compound  space group  system  lab value  method  remark  result
C6N6O3  P21, monoclinic  under 4 GPa pressure  -  r2SCAN+D3(BJ)  -  calculated band gap 2.7 eV
MoPt3  Pm-3m, cubic  -  -  PBEsol  -  net moment 0.4 μB per atom
AgCd2GaS4  I-42m, tetragonal  -  AgCd2GaS4 (Pmn21): band gap = 2.28 eV (single crystal, 297 K, optical absorption edge)  PBEsol  -  calculated smallest direct gap 0.845 eV
C6H16ClN  P31c, trigonal  -  volume = 8.60 Å³/atom (120 K, diffraction)  CHGNet 0.3.0+D3(BJ) (machine-learned potential)  -  volume 8 Å³ per atom
WHfTe4  Cm, monoclinic  -  -  r2SCAN-L  -  calculated band gap 0.0 eV
Li3NbS2Se2  Cmm2, orthorhombic  (100)-plane biaxial strain: +0.8%  -  SCAN  doubtful  hole mass (harmonic mean over directions) 1.916 m_e
Al5PAs3Sb  C2, monoclinic  C2 atomic arrangement with 50% mixed pairs  -  AK13  -  mean electronic relative permittivity 7.584; long-wavelength refractive index (mean over directions) 2.754
TaRuFeIn  F-43m, cubic  -  -  HISS  -  Poisson's ratio (Hill average) 0.244; longitudinal speed of sound in a polycrystal 5.866 km/s; transverse speed of sound in a polycrystal 3.413 km/s; elastic Debye temperature 458.7 K
LaYNi2Ge4  Amm2, orthorhombic  (001)-plane biaxial strain: +1.5%  -  r2SCAN  -  longest distance from La to its first shell of neighbours 3.475 Å; strain normal to the (001) plane -1.411 %
Pu2O2S  P-3m1  +2.4% uniaxial strain along [0001]  -  r2SCAN  -  lowest optical phonon at the zone centre (negative if imaginary) 80.24 cm⁻¹
UCo2Ni2Sn  Imm2  +3.6% biaxial strain in the (100) plane  -  PBEsol  -  lattice constant a 4.632 Å; lattice constant b 5.128 Å; lattice constant c 7.146 Å; density 11.58 g/cm³; mean distance to the nearest neighbour 2.513 Å; shortest distance from Sn to its first shell of neighbours 2.783 Å
Cu3AsS4  P-43m, cubic  uniaxial strain ∥ [001]: +2%  -  r2SCAN  -  density of states within about 0.2 eV of the Fermi level 0.277 states/eV per atom; energy relative to the unstrained cell 1.209 meV/atom; uniaxial stress, positive in tension 1.140 GPa
LaAgSbF  P4/nmm, tetragonal  -  -  PET-MAD-S 1.6 (machine-learned potential)  -  shear modulus (Hill average) 28.32 GPa; Young's modulus (Hill average) 75.37 GPa; elastic constant C11 128.2 GPa; elastic constant C12 59.50 GPa; elastic constant C13 63.94 GPa; elastic constant C33 71.74 GPa
2H-BaNiO3  P63/mmc, hexagonal  +2% biaxial (0001) strain at constant perpendicular cell length  -  PBEsol  -  calculated smallest direct gap 1.179 eV
CrNi2Sn  Pm-3m  -  -  MACE-MPA-0 (machine-learned potential)  not the ground state  shear modulus (Hill average) 33.84 GPa; Young's modulus (Hill average) 93.39 GPa; elastic constant C11 158.2 GPa; elastic constant C12 114.9 GPa; elastic constant C44 45.67 GPa; Poisson's ratio (Hill average) 0.380
ZrNb2Si2C5  P3m1, trigonal  P3m1 atomic arrangement with 30% mixed pairs  -  BEEF-vdW  doubtful: it includes the strain energy of another functional's geometry  energy relative to the P3m1 order with 20% unlike pairs 20.41 meV/atom
HfZrTaSe6  P3m1, trigonal  -  -  r2SCAN+D3(BJ)  -  energy of formation -1.3 eV per atom
CdZn3O4  R-3m, rhombohedral  -  CdZn3O4 (alloy, P63mc): band gap = 2.46 eV (film, near-band-edge luminescence)  PBEsol+U  -  calculated band gap 0.5 eV
C6H4ClNO2  P1, triclinic  under 6 GPa pressure  C6H4ClNO2 (P1) at ambient pressure: volume = 11.08 Å³/atom (90 K, diffraction)  PET-OMat-S+D3(BJ) (machine-learned potential)  -  volume 9 Å³ per atom
Pt2PdFe3  P3m1  -  -  r2SCAN  -  transverse speed of sound in a polycrystal 1.900 km/s; elastic Debye temperature 265.7 K
Ga3Se4  R-3m, rhombohedral  -  -  rev-vdW-DF2  -  density of states within about 0.2 eV of the Fermi level 0.181 states/eV per atom
Ti6IrBi  Pm-3, cubic  under 1.5 GPa pressure  -  HISS  -  calculated band gap 0.0 eV
Ruddlesden-Popper Sr2SnO4  I4/mmm, tetragonal  under 1.5 GPa pressure  -  LAK  -  mean electron mass 0.37 electron masses
Na2TcF6  P-3m1, trigonal  -  -  PET-MAD-S 1.6 (machine-learned potential)  -  energy of formation -2.5 eV per atom